Calculated properties

r2SCAN meta-GGA predicts that ZrAu2Al (space group P63/mmc, #194) has a density of states within about 0.2 eV of the Fermi level of 0.497 states/eV per atom.
DFT-LDA gives RhCu3 (space group I4/mmm, #139) (+1.2% shear deformation between [100] and [001]) a density of states within about 0.2 eV of the Fermi level of 0.674 states/eV per atom and a mean Fermi velocity of 2.227 10⁵ m/s.
OFR2 predicts that TiWRu3Al3 (space group Pmm2, #25) has a density of states within about 0.2 eV of the Fermi level of 0.734 states/eV per atom.
r²SCAN+rVV10 predicts that Mo5Cu (space group C2/m, #12) has a density of states within about 0.2 eV of the Fermi level of 0.692 states/eV per atom.
GGA-PBEsol gives CaPdAg (space group Imma, #74) a density of states within about 0.2 eV of the Fermi level of 0.330 states/eV per atom, a shear modulus (Hill average) of 36.64 GPa, a Young's modulus (Hill average) of 96.54 GPa, a Poisson's ratio (Hill average) of 0.317, a longitudinal speed of sound in a polycrystal of 4.362 km/s and a transverse speed of sound in a polycrystal of 2.257 km/s.
HSE06 hybrid DFT predicts that PtPd2Ni6 (space group C2/m, #12) (constrained to the PtPd2Cu6 lattice) has a density of states within about 0.2 eV of the Fermi level of 0.326 states/eV per atom, a spin polarisation near the Fermi level of -36.00 % and a largest spin moment on one atom of 1.231 μB.
GGA-PBEsol predicts that Co2Pt7 (space group P-31m) has a density of states within about 0.2 eV of the Fermi level of 1.127 states/eV per atom, a spin polarisation near the Fermi level of -37.97 %, a largest spin moment on one atom of 2.027 μB and an orbital moment of the most magnetic element of 0.043 μB.
r2SCAN meta-GGA predicts that InB3P3As (space group Cm, #8) (external pressure of 4 GPa) has a density of states within about 0.2 eV of the Fermi level of 0.032 states/eV per atom.
PBEsol+SOC gives CoNi (space group P4/nmm) a density of states within about 0.2 eV of the Fermi level of 1.195 states/eV per atom, a largest spin moment on one atom of 1.638 μB and a largest orbital moment on one atom, in size of 0.073 μB. Experiment gives CoNi (alloy, Fm-3m) an ordered moment of 1.8 μB (for Co, neutron diffuse scattering).
r2SCAN meta-GGA predicts that SnMoS2Se2 (space group Pm, #6) (external pressure of 4 GPa) has a density of states within about 0.2 eV of the Fermi level of 0.332 states/eV per atom.
r2SCAN meta-GGA gives CaYCo2Ga (space group Imm2, #44) a density of states within about 0.2 eV of the Fermi level of 0.758 states/eV per atom, a shear modulus (Hill average) of 35.22 GPa, a Young's modulus (Hill average) of 92.95 GPa, a Poisson's ratio (Hill average) of 0.319, a longitudinal speed of sound in a polycrystal of 4.807 km/s and a transverse speed of sound in a polycrystal of 2.476 km/s.
GGA-PBEsol gives YScIn6 (space group P4/mmm, #123) a density of states within about 0.2 eV of the Fermi level of 0.452 states/eV per atom.
WC predicts that PbSiGe2 (space group Amm2, #38) has a density of states within about 0.2 eV of the Fermi level of 0.088 states/eV per atom.
r2SCAN meta-GGA predicts that AgZn5 (space group Cmmm) (+1.2% biaxial strain in the (001) plane) has a density of states within about 0.2 eV of the Fermi level of 0.273 states/eV per atom and a mean in-plane stress, positive in tension of 1.484 GPa.
r²SCAN+SOC predicts that La2Ni4Sb2CN (space group C2/m, #12) (-0.75% [010] uniaxial strain) has a density of states within about 0.2 eV of the Fermi level of 0.676 states/eV per atom.
r2SCAN meta-GGA predicts that Zr3TaGa2 (space group P-3m1, #164) (constrained to the Zr3TaSn2 lattice) has a density of states within about 0.2 eV of the Fermi level of 0.881 states/eV per atom.
r2SCAN meta-GGA gives L10 NiFe (space group P4/mmm) (+0.75% uniaxial strain along [110]) a density of states within about 0.2 eV of the Fermi level of 0.607 states/eV per atom, a mean Fermi velocity of 5.291 10⁵ m/s, a spin polarisation near the Fermi level of -56.03 % and a largest spin moment on one atom of 2.954 μB. In experiments on unstrained Fe0.5Ni0.5 (alloy, Fm-3m), the ordered moment is 2.54 μB (single crystal, for Fe, 300 K, disordered, neutron scattering).
BEEF-vdW predicts that Zr2VS4Te2 (space group Cm) has a density of states within about 0.2 eV of the Fermi level of 0.473 states/eV per atom, a spin polarisation near the Fermi level of 79.40 % and a largest spin moment on one atom of 1.298 μB.
WC predicts that 1T-PdSe2 (space group P-3m1, #164) (+2.4% [0001] uniaxial strain) has a density of states within about 0.2 eV of the Fermi level of 0.407 states/eV per atom and a mean Fermi velocity of 4.839 10⁵ m/s.
r2SCAN meta-GGA gives AgAl2S4 (space group P-42m, #111) a density of states within about 0.2 eV of the Fermi level of 0.607 states/eV per atom.
MS-B86bl predicts that BaSbAs2 (space group C2/m) (+4.5% shear strain between [010] and [100]) has a density of states within about 0.2 eV of the Fermi level of 0.059 states/eV per atom.
r²SCAN+rVV10 predicts that AlB4Sb3P2 (space group Fmm2) has a density of states within about 0.2 eV of the Fermi level of 0.269 states/eV per atom.
DFT-LDA gives FeIr3 (space group Pm-3m) (remark: not the ground state; doubtful) a density of states within about 0.2 eV of the Fermi level of 1.067 states/eV per atom, a mean Fermi velocity of 5.345 10⁵ m/s, a shear modulus (Hill average) of 257.1 GPa, a Young's modulus (Hill average) of 631.7 GPa, an elastic constant C11 of 651.5 GPa and an elastic constant C12 of 256.2 GPa.
GGA-PBEsol predicts that Rh8Co (space group I4/mmm, #139) (external pressure of 6 GPa) has a density of states within about 0.2 eV of the Fermi level of 1.404 states/eV per atom and a spin polarisation near the Fermi level of 9.88 %.